VCuOSe (Pmm2, no. 25) by DFT (PBEsol) → volume 14.4 Å³/atom
Pb2F2ClBr (P4mm, no. 99), -3% uniaxial strain along [100] by DFT (PBE) → volume 22.5 Å³/atom
rhombohedral LaAlO3 (R-3c), +1.6% biaxial strain in the (0001) plane by optB88-vdW → volume 11.5 Å³/atom; vs observed: unstrained LaAlO3 (R-3c): volume = 10.85 Å³/atom (diffraction)
WTiLi2O6 (R3, no. 146) by DFT (PBE) → volume 10.3 Å³/atom
Ta2CrCsO7 (Pmc21, no. 26) by PBE+U → volume 14.6 Å³/atom
Hf2PbBaO6 (P4/mmm, no. 123), +0.75% biaxial strain in the (110) plane by MACE-MPA-0 (machine-learned potential) → volume 14.8 Å³/atom
W5Ge3 (P63/mcm, no. 193) by r2SCAN meta-GGA → volume 15.2 Å³/atom
ordered Ge0.75Sn0.25 (R3m, no. 160), -1.5% uniaxial strain along [11-20] by DFT (PBE) → volume 26.7 Å³/atom
Sn2Ni2La (I4/mmm, no. 139) by r2SCAN meta-GGA → volume 20.8 Å³/atom
B8N7As (Fmm2, no. 42) by DFT-LDA → volume 9.7 Å³/atom
Ti2ZrSiO8 (P-1, no. 2) by DFT (PBE) → volume 10.6 Å³/atom
Cu2Ba2PSb (P-6m2, no. 187) by DFT (PBEsol) → volume 25.5 Å³/atom
MnTiSi2 (P21, no. 4), +1% uniaxial strain along [001] by PET-OMat-S (machine-learned potential) → volume 13.4 Å³/atom
SnZn5 (R32, no. 155), at 15 GPa by PET-OMAD-S (machine-learned potential) → volume 14.4 Å³/atom
Zn5S2Se2Te (I-4m2) by Stillinger-Weber (force field) → volume 22.9 Å³/atom
Al2S3 (R-3c, no. 167) by DFT (PBEsol) → volume 17.1 Å³/atom
MoMnN2 (P-6m2, no. 187) by MACE-MPA-0 (machine-learned potential) (remark: not the ground state) → volume 9.2 Å³/atom
Sn6CuAu2Pd3 (P-3m1, no. 164) by DFT (PBE) → volume 21.4 Å³/atom
ordered Hf0.5Zr0.5O2 (Pc, no. 7), -2% biaxial strain in the (100) plane by DFT (PBEsol) → volume 11.2 Å³/atom
CsCl-type ZnY by r2SCAN meta-GGA → volume 22.6 Å³/atom; vs observed: volume = 22.56 Å³/atom (diffraction)
VLaRbO4 (P4/nmm, no. 129) by PBE+U → volume 15.1 Å³/atom
BiSbO4 (P-4m2, no. 115), at 5 GPa by DFT-LDA → volume 12.3 Å³/atom; vs observed: BiSbO4 (C2/c) at ambient pressure: volume = 12.86 Å³/atom (293 K, diffraction)
Mo2NbTi (Imm2, no. 44) by rev-vdW-DF2 → volume 16.3 Å³/atom
In4Cu3Ni5 (P3m1, no. 156), +2% uniaxial strain along [0001] by SevenNet-0 (machine-learned potential) → volume 14.3 Å³/atom
Pt (Fm-3m) by GFN1-xTB (tight binding) → volume 17.3 Å³/atom; vs observed: volume = 15.08 Å³/atom (diffraction)
NaTlO (P63mc), +0.5% biaxial strain in the (0001) plane by r2SCAN meta-GGA → volume 20.2 Å³/atom
Hf4CN3 (Cmmm, no. 65), +2% biaxial strain in the (100) plane by PET-OMAD-S (machine-learned potential) → volume 11.9 Å³/atom
WGeNi (I4mm, no. 107) by SevenNet-l3i5 (machine-learned potential) → volume 14.7 Å³/atom
SnZrSe4 (Imma, no. 74), +1% biaxial strain in the (100) plane by MACE-MPA-0 (machine-learned potential) → volume 28.7 Å³/atom
Ti2CaSr2O7 (I4mm, no. 107), +0.75% biaxial strain in the (100) plane by rigid-ion Morse (force field) → volume 12.8 Å³/atom
CdF2 (P42/mnm) by PBE+D3(BJ) (remark: doubtful) → volume 15.7 Å³/atom; vs observed: CdF2 (Fm-3m): volume = 13.03 Å³/atom (diffraction)
SnGeO4 (Cmmm), -1.5% uniaxial strain along [001] by rigid-ion Morse (force field) → volume 10.6 Å³/atom